DFT results

ZrIrGa5 (P4/mmm), -2% biaxial strain in the (001) plane / PBEsol / density of states within about 0.2 eV of the Fermi energy 0.348 states/eV per atom / ⟨σ∥⟩ (tension positive) -4.099 GPa
WPt3S8 (C2/m) / r²SCAN+rVV10 / computed Eg 0.0 eV
NbW5Mo (Fmm2), +0.75% biaxial strain in the (001) plane / HSE06 / cell volume per atom 16 Å³/atom
CaCdV2O7 (C2) / r2SCAN / Voigt–Reuss–Hill shear modulus 30.23 GPa / modulus of elasticity (Hill average) 81.22 GPa / VRH Poisson's ratio 0.343 / speed of sound (longitudinal, polycrystalline) 5.738 km s⁻¹ / polycrystalline shear wave velocity 2.803 km s⁻¹
AgSi2Sb2As (Cc) / r²SCAN+rVV10 / density of states within about 0.4 eV of the Fermi energy 0.196 states/eV per atom
HfO2 (Pbcn) / GW (G0W0@r²SCAN) / computed min. direct gap 6.827 eV [measured: HfO2 (phase not stated): smallest direct gap = 5.9 eV]
ordered Ta0.5Nb0.5Mo4 (P4/m), +1% biaxial strain in the (100) plane / r2SCAN / density of states within about 0.2 eV of the Fermi energy 0.466 states/eV per atom / E(ε) − E(0) 3.477 meV atom⁻¹ / ⟨σ∥⟩ (tension positive) 3.729 GPa
VPtGe (P2_1/m) / SevenNet-l3i5 (machine-learned potential) (remark: doubtful: it relaxed to a cell whose proportions differ from the given one's by over 8%) / lowest optical phonon frequency at Γ (imaginary shown as negative) 66.60 cm⁻¹
ordered Cs0.5Rb0.25K0.25CdP (C2/m) / HSE12s / computed Eg 1.0 eV
SiGe7 (P-4m2), -3% uniaxial strain along [001] / MGGAC / computed Eg 0.6 eV
Zr4RuNi (P4/mmm) / r2SCAN / calculated density 7.732 g/cc / average nearest-neighbor distance ⟨dNN⟩ 2.811 angstrom / a 3.263 angstrom / cell length c 10.58 angstrom / mean distance d_avg of the 8 nearest atoms from the Ni site 2.798 angstrom
TlCu3Se2 (C2/m), -1.5% biaxial strain in the (001) plane / HSE06 / a 15.01 angstrom / unit-cell parameter b 3.948 angstrom / cell length c 8.716 angstrom / calculated density 7.618 g/cc / average nearest-neighbor distance ⟨dNN⟩ 2.557 angstrom / d_min(Se–first shell) 2.385 angstrom
ordered AgBr0.5I0.5 (P4/mmm) / HSE06 / cell volume per atom 27 Å³/atom
In2CuSn (Fm-3m), at 4 GPa / optB88-vdW (remark: doubtful) / average band velocity magnitude at EF 8.125 10⁵ m/s
Sc6InGaAl4N12 (Cm) / r2SCAN / a 32.41 angstrom / unit-cell parameter b 3.345 angstrom / cell length c 5.807 angstrom / calculated density 3.914 g/cc / average nearest-neighbor distance ⟨dNN⟩ 1.985 angstrom / cell angle beta (conventional cell) 100.2 °
C10H4Cl5NO2S (P-1), -3% uniaxial strain along [001] / rVV10 (remark: without LO-TO splitting) / top zone-centre optical mode 3125 cm⁻¹
HfIr8 (I4/mmm) / MACE-MPA-0 (machine-learned potential) (remark: without LO-TO splitting) / top zone-centre optical mode 165 cm⁻¹
titanium monoselenide (TiSe) (Pnma), +0.8% uniaxial strain along [001] / PET-OMat-S (machine-learned potential) / cell volume per atom 18 Å³/atom [measured: unstrained TiSe (Pnma): volume = 17.56 Å³/atom (diffraction)]
KAlSiO4 (I-4), -0.5% biaxial strain in the (001) plane / PBEsol / electron effective mass 0.50 m_e
Ga3Al2N3P2 (Cm) / HSE06 / computed min. direct gap 1.091 eV
ErCoC (P42/mmc), +1.6% uniaxial strain along [100] / MACE-MPA-0 (machine-learned potential) / E(ε) − E(0) 3.675 meV atom⁻¹ / axial stress under uniaxial loading (tensile positive) 4.926 GPa
ordered Mg0.5Cd0.5Te (Amm2) / WC / orientationally averaged effective hole mass (harmonic average) 0.341 m_e
Ga2AlPAs2 (Imm2), -2% biaxial strain in the (010) plane / GW (G0W0@PBEsol) / computed Eg 1.6 eV
Mn3Co4Pt (P-4m2) / r2SCAN (remark: doubtful) / density of states within about 0.2 eV of the Fermi energy 0.431 states/eV per atom / near-EF spin polarization -44.44 % / largest on-site spin moment 3.887 μ_B
Rb2PbSe2 (Ibam) / PET-OMAD-S (machine-learned potential) / cell volume per atom 39 Å³/atom
H-type lanthanum disilicate, -0.8% uniaxial strain along [010] / PBEsol / low-frequency dielectric constant 15
VCo3 (Pm-3m), +2% biaxial strain in the (111) plane / PBEsol / density of states within about 0.2 eV of the Fermi energy 0.924 states/eV per atom / average band velocity magnitude at EF 2.611 10⁵ m/s / E(ε) − E(0) 15.41 meV atom⁻¹ / ⟨σ∥⟩ (tension positive) 11.53 GPa
copper molybdate-III / r2SCAN / cell volume per atom 11 Å³/atom [measured: volume = 11.13 Å³/atom (diffraction)]
MgTl2HfTe4 (P4_2/mcm) / PBEsol / heat of formation -0.4 eV/atom
A15 V3Pt / PBEsol / density of states within about 0.2 eV of the Fermi energy 1.454 states/eV per atom
LiAl2TaO6 (R-3) / HSE06+BSE / exciton binding energy (lowest direct state) 1.267 eV / lowest bright exciton energy 4.907 eV / BSE refractive index at 589 nm 2.055
Ca2HgO3 (P-3m1) / evGW0@r²SCAN / computed Eg 2.8 eV